Simulation summary

tetragonal Co2Ge2V (space group I4/mmm, tetragonal) | MS-PBEl | magnetization M 0.52 Bohr magnetons per atom
trigonal LaO6PbSb (space group P312, trigonal), neutral oxygen vacancy defect (v_O), 27-site supercell, all Δμ = 0 relative to the elemental phases | HSE06 (remark: doubtful: it includes the strain energy of another functional's geometry) | formation enthalpy 2.47 eV
MgZn2O3 (space group P-3m1) | HSE12s | theoretical direct gap Eg,dir 4.227 eV; vs expt.: MgZn2O3 (alloy, P63mc): band gap = 3.99 eV (film, optical transmission)
NbRuP (space group Pnma) | MACE-MPA-0 (machine-learned potential) | formation energy -0.86 eV atom⁻¹
Co2ZnSi (space group P4/mmm), (110) surface, 3.8 Å film | optPBE-vdW | DOS near EF (about ±0.2 eV) 1.253 states/eV per atom
monoclinic AlSb (space group Cm, monoclinic) | PET-MAD-S 1.6 (machine-learned potential) | V/N 25.3 Å3/atom; vs expt.: AlSb (F-43m): volume = 28.86 Å³/atom (diffraction)
orthorhombic AlCaGaZn2 (space group Imm2, orthorhombic) | MACE-MPA-0 (machine-learned potential) | bulk modulus K 54 GPa
orthorhombic Cl3Cs2CuI3Mn (space group Fmm2, orthorhombic) | TM | theoretical VBM–CBM gap 0.42 eV
orthorhombic AlCu5Pt6 (space group Cmmm, orthorhombic), (010) surface, 11.7 Å slab | LDA (remark: doubtful: it includes the strain energy of another functional's geometry) | E_surf 2.47 J m-2
trigonal C2KPdRb (space group P3m1, trigonal), substitutional silicon impurity at the carbon site (Si_C) (site 2 of 2), substitution level 1/12 | DSH | theoretical largest energy gap near the Fermi level 2.597 eV | theoretical ε(lowest unoccupied) − ε(highest occupied) 2.597 eV
Mg2Zn2S3Se (space group P4/mmm) | WC | DOS near EF (about ±0.4 eV) 0.175 states/eV per atom
CsCl-type RhIn (space group Pm-3m), Hf substituting for Rh, 1 in 16 | PBEsol | energy of substitution 1.26 eV
hexagonal AlC2Cr4In (space group P-6m2, hexagonal), (11-20) surface, 4.3 Å slab | PBEsol | magnetization M 0.38 Bohr magnetons per atom
Ir3Co4Pt (space group P4mm), (110) surface, 5.6 Å film | HSE06 | theoretical VBM–CBM gap 0.00 eV
tetragonal CoNa3O2 (space group P42/mnm, tetragonal), (100) surface, 9.3 Å slab | HISS (remark: doubtful: it includes the strain energy of another functional's geometry) | E_surf 0.55 J m-2
trigonal Ni2Pt7 (space group P-31m, trigonal), (11-20) surface, 9.4 Å slab | EAM (force field) | E_surf 2.52 J m-2